CaMg5(CO3)(PO4)3(OH) (P-1): theory against experiment

### Volume
| source | value | notes |
|---|---|---|
| r2SCAN+rVV10 | 10.53 Å³/atom | calculated |
| lab | 10.72 Å³/atom | diffraction |

### Density
| source | value | notes |
|---|---|---|
| r2SCAN+rVV10 | 3.06 g/cm³ | calculated |
| lab | 3.01 g/cm³ | heneuite, calculated from X-ray cell |
| lab | 3.016 g/cm³ | heneuite, measured specific gravity |